Calculated properties

| crystal | symmetry | method | bulk resistivity at room temperature [μΩ-cm] | experiment |
|---|---|---|---|---|
| LiOs2Be7Si2 | R3m | r2SCAN meta-GGA | 23.8 | - |
| YCuSi | P6_3/mmc | r2SCAN meta-GGA | 45.7 | - |
| rock-salt LuS | Fm-3m | r2SCAN meta-GGA | 26.7 | - |
| Li2PdPtH2 | Cmmm | r2SCAN meta-GGA | 4.3 | - |
| KIr2P2 | I4/mmm | r2SCAN meta-GGA | 22.2 | - |
| LaNi2GeP | I4mm | DFT (PBEsol) | 22.5 | - |
| LaPdCd2 | Cmcm | DFT (PBEsol) | 28.8 | - |
| Ni3Sn | P63/mmc | r2SCAN meta-GGA | 11.5 | resistivity = 6.5 μΩ cm (single crystal, 300 K, resistivity with current along c) |
| NiB | Cmcm | r2SCAN meta-GGA | 9.7 | resistivity = 50 μΩ cm (298 K) |
| ScZrCd | I4mm | r2SCAN meta-GGA | 35.5 | - |
| ThGa2 | P6/mmm | r2SCAN meta-GGA | 21.5 | - |
| TcRh3 | R-3m | r2SCAN meta-GGA | 12.2 | - |
| MgAg4 | I4/m | DFT (PBEsol) | 2.8 | - |
| LiRu2Rh2 | R-3m | DFT (PBEsol) | 7.9 | - |
| PtTe | R-3m | r2SCAN meta-GGA | 24.9 | - |
| LiZrSiAs | P4/nmm | r2SCAN meta-GGA | 18.2 | - |
| Mg2Pd | I4/mmm | r2SCAN meta-GGA | 5.1 | - |
| MgIr4Al3 | I4/mmm | r2SCAN meta-GGA | 1.6 | - |
| NaSrHg2Sn2 | P-6m2 | DFT (PBEsol) | 50.2 | - |
| CeIrPN | P4/nmm | r2SCAN meta-GGA | 48.9 | - |
| LiCuH3 | Pm-3m | r2SCAN meta-GGA | 12.6 | - |
| BaMg2Au4Si2 | P4/mmm | r2SCAN meta-GGA | 18.9 | - |
| Mg2Pt | I4/mcm | DFT (PBEsol) | 8.2 | - |
| Co3SnGe2 | P6/mmm | DFT (PBEsol) | 9.0 | - |